DFT results

We ran PBEsol on C1b MnPtSb and found that its near-Fermi-level density of states (DOS, window half-width ≈ 0.4 eV) is 0.314 states/eV per atom, its spin polarisation near the Fermi level is 66.92 % and its maximum local spin moment is 3.763 μ_B. Experimentally, it has an ordered moment of 4.02 μB (for Mn, XMCD sum rules).